{"formula": "NiAs-type CuSn", "xc": "AM05", "D(E) averaged from about 0.2 eV below to about 0.2 eV above EF [states/eV per atom]": 0.333, "average band velocity magnitude at EF [10⁵ m/s]": 11.04}
{"formula": "Al2CuO6Si", "sg": "P-6m2, No. 187", "case": "at 3 GPa", "xc": "RPBE", "D(E) averaged from about 0.2 eV below to about 0.2 eV above EF [states/eV per atom]": 0.146}
{"formula": "FeCoAl2As2", "sg": "R-3m", "case": "+2% biaxial strain in the (11-20) plane, other dimensions held", "xc": "DFT-PBE", "D(E) averaged from about 0.2 eV below to about 0.2 eV above EF [states/eV per atom]": 0.766, "spin polarisation in the vicinity of the Fermi level [%]": -43.68, "largest local magnetic moment (spin contribution) [μ_B]": 0.666, "mean in-plane stress (negative in compression) [GPa]": 5.083}
{"formula": "RuNiGe2", "sg": "Pmc21", "case": "-1.2% biaxial strain in the (001) plane", "xc": "vdW-DF-cx", "D(E) averaged from about 0.2 eV below to about 0.2 eV above EF [states/eV per atom]": 0.294}
{"formula": "Ag3Co", "sg": "Imm2, No. 44", "case": "on the lattice of Ru3Co", "xc": "DFT-PBEsol", "D(E) averaged from about 0.2 eV below to about 0.2 eV above EF [states/eV per atom]": 0.812, "average band velocity magnitude at EF [10⁵ m/s]": 2.959, "spin polarisation in the vicinity of the Fermi level [%]": -61.72, "largest local magnetic moment (spin contribution) [μ_B]": 1.348}
{"formula": "CaSe6Sn2Sr", "sg": "Imm2, No. 44", "xc": "vdW-DF", "D(E) averaged from about 0.2 eV below to about 0.2 eV above EF [states/eV per atom]": 0.158}
{"formula": "AlCo2Ga", "sg": "P4/mmm, No. 123", "xc": "optB88-vdW", "D(E) averaged from about 0.2 eV below to about 0.2 eV above EF [states/eV per atom]": 0.543, "average band velocity magnitude at EF [10⁵ m/s]": 2.489}
{"formula": "Li3SnZn", "sg": "R3m, No. 160", "case": "+1.2% uniaxial strain along [0001]", "xc": "DFT-PBE", "D(E) averaged from about 0.2 eV below to about 0.2 eV above EF [states/eV per atom]": 0.216, "ΔE vs. the undeformed cell [meV/atom]": 0.628, "stress along the uniaxial loading direction (positive for tension) [GPa]": 0.933}
{"formula": "Zr2V2WRe", "sg": "C2/m", "case": "+3% shear strain between [010] and [100]", "xc": "DFT-PBEsol", "D(E) averaged from about 0.2 eV below to about 0.2 eV above EF [states/eV per atom]": 0.797, "ΔE vs. the undeformed cell [meV/atom]": 3.314, "shear stress component [GPa]": 2.135}
{"formula": "CuSb2Si", "sg": "P4/mmm, No. 123", "case": "at 6 GPa", "xc": "DFT-PBEsol", "D(E) averaged from about 0.2 eV below to about 0.2 eV above EF [states/eV per atom]": 0.479}
{"formula": "Al4CoNi2Ru", "sg": "R-3m, No. 166", "case": "+1.6% biaxial strain in the (0001) plane, other dimensions held", "xc": "DFT-PBE", "D(E) averaged from about 0.2 eV below to about 0.2 eV above EF [states/eV per atom]": 0.457, "spin polarisation in the vicinity of the Fermi level [%]": 10.34, "largest local magnetic moment (spin contribution) [μ_B]": 0.819, "ΔE vs. the undeformed cell [meV/atom]": 7.568, "mean in-plane stress (negative in compression) [GPa]": 6.145}
{"formula": "hexagonal nickel selenide", "sg": "P63/mmc, No. 194", "case": "-1% biaxial strain in the (0001) plane", "xc": "DFT-PBEsol", "D(E) averaged from about 0.2 eV below to about 0.2 eV above EF [states/eV per atom]": 0.612, "ΔE vs. the undeformed cell [meV/atom]": 2.077, "mean in-plane stress (negative in compression) [GPa]": -2.205}
{"formula": "AlC2GaSc6", "sg": "P4/mmm, No. 123", "xc": "DFT (r2SCAN)", "remark": "doubtful", "D(E) averaged from about 0.2 eV below to about 0.2 eV above EF [states/eV per atom]": 0.122}
{"formula": "δ-hafnium nitride", "xc": "LDA (VWN)", "D(E) averaged from about 0.2 eV below to about 0.2 eV above EF [states/eV per atom]": 0.298, "average band velocity magnitude at EF [10⁵ m/s]": 11.11}
{"formula": "Ba2CuO2Te", "sg": "P4/mmm, No. 123", "xc": "DFT-PBE", "D(E) averaged from about 0.2 eV below to about 0.2 eV above EF [states/eV per atom]": 0.402}
{"formula": "Au3Ni3Sn2", "sg": "Pm, No. 6", "case": "on the lattice of Ni3Cu3Sn2", "xc": "DFT (r2SCAN)", "D(E) averaged from about 0.2 eV below to about 0.2 eV above EF [states/eV per atom]": 0.400}
{"formula": "tetrataenite (FeNi)", "xc": "SCAN", "D(E) averaged from about 0.2 eV below to about 0.2 eV above EF [states/eV per atom]": 0.576, "average band velocity magnitude at EF [10⁵ m/s]": 5.470, "spin polarisation in the vicinity of the Fermi level [%]": -54.63, "largest local magnetic moment (spin contribution) [μ_B]": 2.871, "expt.": "FeNi (alloy, Fm-3m): ordered moment 2.6 μB (for Fe, neutron diffuse scattering)"}
{"formula": "Ga3PSb2", "sg": "P3m1, No. 156", "case": "+2% uniaxial strain along [11-20]", "xc": "DFT-PBEsol", "D(E) averaged from about 0.2 eV below to about 0.2 eV above EF [states/eV per atom]": 0.047, "ΔE vs. the undeformed cell [meV/atom]": 2.499, "stress along the uniaxial loading direction (positive for tension) [GPa]": 1.642}
{"formula": "CoFe3Pt4", "sg": "C2/m, No. 12", "case": "+1% uniaxial strain along [001]", "xc": "DFT-PBE", "D(E) averaged from about 0.2 eV below to about 0.2 eV above EF [states/eV per atom]": 0.641, "spin polarisation in the vicinity of the Fermi level [%]": -40.75, "largest local magnetic moment (spin contribution) [μ_B]": 3.026, "ΔE vs. the undeformed cell [meV/atom]": 1.065, "stress along the uniaxial loading direction (positive for tension) [GPa]": 2.546}
{"formula": "CCdO", "sg": "I212121, No. 24", "case": "+1% biaxial strain in the (001) plane", "xc": "DFT-PBEsol", "remark": "doubtful", "D(E) averaged from about 0.2 eV below to about 0.2 eV above EF [states/eV per atom]": 0.069}
{"formula": "CuO2Sn", "sg": "P4mm, No. 99", "case": "at 3 GPa", "xc": "LDA (VWN)", "D(E) averaged from about 0.2 eV below to about 0.2 eV above EF [states/eV per atom]": 0.476, "average band velocity magnitude at EF [10⁵ m/s]": 3.310}
{"formula": "C2SiV", "sg": "P63mc, No. 186", "xc": "DFT-PBEsol", "D(E) averaged from about 0.2 eV below to about 0.2 eV above EF [states/eV per atom]": 0.537}
{"formula": "TiWSi4", "sg": "Amm2", "case": "+2% uniaxial strain along [100], other dimensions held", "xc": "vdW-DF-C09", "D(E) averaged from about 0.2 eV below to about 0.2 eV above EF [states/eV per atom]": 0.513}
{"formula": "La2FeScO6", "sg": "R-3", "case": "-3% uniaxial strain along [0001]", "xc": "DFT-PBE", "remark": "doubtful: the run may have ended in a false, metastable or unconverged electronic or spin state", "D(E) averaged from about 0.2 eV below to about 0.2 eV above EF [states/eV per atom]": 0.525, "spin polarisation in the vicinity of the Fermi level [%]": -100, "largest local magnetic moment (spin contribution) [μ_B]": 0.925, "ΔE vs. the undeformed cell [meV/atom]": 7.120, "stress along the uniaxial loading direction (positive for tension) [GPa]": -6.114}
{"formula": "Al2EuSi2", "sg": "P-3m1, No. 164", "case": "+1.5% uniaxial strain along [0001], other dimensions held", "xc": "DFT-PBE", "remark": "doubtful", "D(E) averaged from about 0.2 eV below to about 0.2 eV above EF [states/eV per atom]": 0.619, "spin polarisation in the vicinity of the Fermi level [%]": 77.39}
{"formula": "N2NbTa", "sg": "Pmm2, No. 25", "case": "at 10 GPa", "xc": "DFT-PBE", "D(E) averaged from about 0.2 eV below to about 0.2 eV above EF [states/eV per atom]": 0.067}
{"formula": "gamma-CuTi-type AgTi", "xc": "rVV10", "D(E) averaged from about 0.2 eV below to about 0.2 eV above EF [states/eV per atom]": 0.516, "average band velocity magnitude at EF [10⁵ m/s]": 3.772}
{"formula": "C2MoZr", "sg": "R-3m, No. 166", "case": "-1.2% uniaxial strain along [0001]", "xc": "DFT-PBE", "D(E) averaged from about 0.2 eV below to about 0.2 eV above EF [states/eV per atom]": 0.338, "average band velocity magnitude at EF [10⁵ m/s]": 4.817, "ΔE vs. the undeformed cell [meV/atom]": 2.296, "stress along the uniaxial loading direction (positive for tension) [GPa]": -5.216}
{"formula": "FeNi2Pt", "sg": "F-43m, No. 216", "xc": "DFT-PBE", "remark": "doubtful: a missing or small moment may come from starting with too little spin, or none", "D(E) averaged from about 0.2 eV below to about 0.2 eV above EF [states/eV per atom]": 2.489, "average band velocity magnitude at EF [10⁵ m/s]": 1.492}
{"formula": "Ag6AlZn", "sg": "P4/mmm, No. 123", "case": "on the lattice of Ag6ZnIn", "xc": "DFT (LDA)", "remark": "doubtful: the k-mesh, or the interpolation on it, may be too coarse", "D(E) averaged from about 0.2 eV below to about 0.2 eV above EF [states/eV per atom]": 0.317}
{"formula": "Cu3Au-type Cu3Pt", "case": "on the lattice of PtNi3", "xc": "DFT-PBE", "D(E) averaged from about 0.2 eV below to about 0.2 eV above EF [states/eV per atom]": 0.452, "VRH shear modulus G [GPa]": 70.31, "Hill-averaged Young's modulus [GPa]": 191.2, "elastic modulus C11 [GPa]": 275.9, "elastic modulus C12 [GPa]": 202.3, "elastic modulus C44 [GPa]": 108.3}
{"formula": "Si2SrZn2", "sg": "P-3m1, No. 164", "xc": "DFT-PBE", "D(E) averaged from about 0.2 eV below to about 0.2 eV above EF [states/eV per atom]": 0.591}